1. AuAg₄O₄ [I4/m]: DFT (r2SCAN) B_0 96 GPa
2. LaEuPd4Si4 [P4/mmm]: DFT (r2SCAN) net magnetic moment μ 0.00 μB per atom
3. S₂ICl [P-1]: hybrid DFT (HSE06) theoretical smallest direct band-gap energy E_g,dir 2.19 eV, theoretical E_g^SOC 2.03 eV, theoretical lowest direct energy gap with spin–orbit effects 2.20 eV
4. TiSb2 [C2/m]: DFT (r2SCAN) cell volume per atom 22.9 Å3/atom [expt.: TiSb2 (I4/mcm): volume = 21.42 Å³/atom (293 K, diffraction)]
5. TiZrSc₂P₄ [P2/m]: DFT (r2SCAN) 11 component of the elastic stiffness tensor in Voigt notation 218 GPa, 12 component of the elastic stiffness tensor in Voigt notation 60.1 GPa, 13 component of the elastic stiffness tensor in Voigt notation 82.0 GPa, 22 component of the elastic stiffness tensor in Voigt notation 220 GPa, 23 component of the elastic stiffness tensor in Voigt notation 82.5 GPa, 33 component of the elastic stiffness tensor in Voigt notation 198 GPa
6. UCe₂S₆ [Immm]: DFT (r2SCAN) U–S nearest-neighbor distance 2.78 Å, Ce–S nearest-neighbor distance 2.82 Å
7. Al₂Cu₈Ge [C2/m]: DFT (r2SCAN) CIE 1976 lightness 83, CIELAB a* 5, CIE b* 4, C* value in CIELAB color space 6
8. Tc₂LiBr₈ [P1]: r²SCAN+rVV10 average QTAIM atomic volume of Li 3.7 Å3, average QTAIM atomic volume of Tc 14.2 Å3, average QTAIM atomic volume of Br 32.6 Å3
9. Ba3Y3ScSe8 [R-3m]: r²SCAN+rVV10 bare intraband plasma frequency ħω_p 2.93 eV, smallest principal value of unscreened ħω_p 2.83 eV, lowest plasmon energy 1.32 eV, width of the transparent region above the plasmon frequency 1.72 eV, absorptance averaged over the solar spectrum in the opaque limit 71 %, fraction of daylight transmitted by a 10-nm-thick film 90 %
10. ZnCuMgSc [F-43m]: DFT (r2SCAN) formation energy from the elements -0.27 eV/atom
11. C₁₂H₁₈Cd₃N₁₂O₂S₄ [P-1]: r²SCAN+rVV10 shear modulus μ 8.3 GPa, Young's modulus 20.8 GPa, Poisson coefficient 0.25, calculated density 2.41 g/cm^3, incompressibility K 12.3 GPa, universal elastic anisotropy index 6.7
12. ZnHf₄C₂As [P-6m2]: DFT (r2SCAN) formation energy from the elements -0.84 eV/atom
13. Al₄RhCo₃ [P4/mmm]: DFT (r2SCAN) volume scaling exponent of the magnetic moment 2.93, incompressibility K 191 GPa
14. MnCuCsBr₆ [P1]: r²SCAN+U+rVV10 average QTAIM atomic volume of Cs 37.5 Å3, average QTAIM atomic volume of Cu 12.7 Å3, average QTAIM atomic volume of Mn 10.9 Å3, average QTAIM atomic volume of Br 34.6 Å3
15. AlFePt₂ [I4/mmm]: DFT (r2SCAN) Pt magnetic moment 0.19 μ_B, Fe magnetic moment 3.18 μ_B, Al magnetic moment -0.05 μ_B
16. CuSeS [P2/m]: DFT (r2SCAN) reflectance dip wavelength 580 nm, reflectance at the local minimum of the reflection spectrum 17 %